Computed values

At the hybrid DFT (HSE06) level, Y3GaAl3P7 in R3m shows a calculated E_g^dir of 2.102 eV.
According to DFT (r2SCAN), BaCuTeO6 in P-31c has a calculated density of 5.330 g cm⁻³, a nearest-neighbor distance averaged over all atoms of 2.010 Å, a unit cell dimension a of 5.140 Å and a lattice parameter c of 11.56 Å.
According to DFT (PBEsol), BaSrIrMg in R3m (+1.2% biaxial strain in the (0001) plane) has an average volume per atom of 36.1 Å³ per atom.
At the hybrid DFT (HSE06) level, LaYBi2 in P4/mmm shows an average volume per atom of 34.0 Å³ per atom.
At the PBEsol+DMFT level, Nb2W5 in R-3m (-2% biaxial strain in the (11-20) plane) shows a long-time d-shell moment in the paramagnet (maximum over sites) of 0.000 μ_B, a largest equal-time local magnetic moment of any d shell of 1.700 μ_B and a m*/m_band of 1.022.
According to DFT (PBEsol), Ag2InBS4 in I-4 has an E_f of -0.37 eV/atom.
According to rVV10, NaCl-type thorium nitride has an average volume per atom of 17.8 Å³ per atom. Experiment gives it a volume of 17.07 Å³/atom (diffraction).
At the hybrid DFT (HSE06) level, InMnVH6 in P312 (remark: doubtful) shows a calculated band-gap energy of 0.95 eV.
According to Stillinger-Weber (force field), Hg5ZnSe5Te in P3 has a bulk modulus B of 53 GPa.
At the AK13 level, Ca2Ga2O5 in Ima2 (-2.4% uniaxial strain along [010]) shows a calculated E_g^dir of 3.664 eV.
According to MACE-MPA-0 (machine-learned potential), Lu3ScGe4 in Cm (+2% biaxial strain in the (010) plane) has an energy relative to the unstrained structure of 7.956 meV per atom and an average of the two in-plane principal stresses (tension taken as positive) of 2.904 GPa.
At the HSE06+D3 level, C6H6TlIO2 in P-1 (on the lattice of C6H6AlIO2) shows a calculated E_g^dir of 3.970 eV and a direction-averaged hole mass m_h (harmonic mean) of 2.605 m₀.
At the MACE-MPA-0 (machine-learned potential) level, PbSnS3 in P4/mbm shows an elastic stiffness constant C44 of 27.54 GPa and a ν_H of 0.369.
According to DFT-LDA, Ti5Mo4Al in P4/mmm has an E_f of -0.18 eV/atom.
At the EV93 level, LiAlSnSe4 in I-4 shows an extinction coefficient k at 193 nm of 1.776, a zero-frequency electronic refractive index (directional average) of 2.333 and a birefringence Δn (n_e − n_o) of 0.102.
According to PET-OMat-S (machine-learned potential), Yb3InN2 in P6_3/mmc (remark: doubtful: it relaxed to a cell whose proportions differ from the given one's by over 8%) has an average volume per atom of 17.7 Å³ per atom.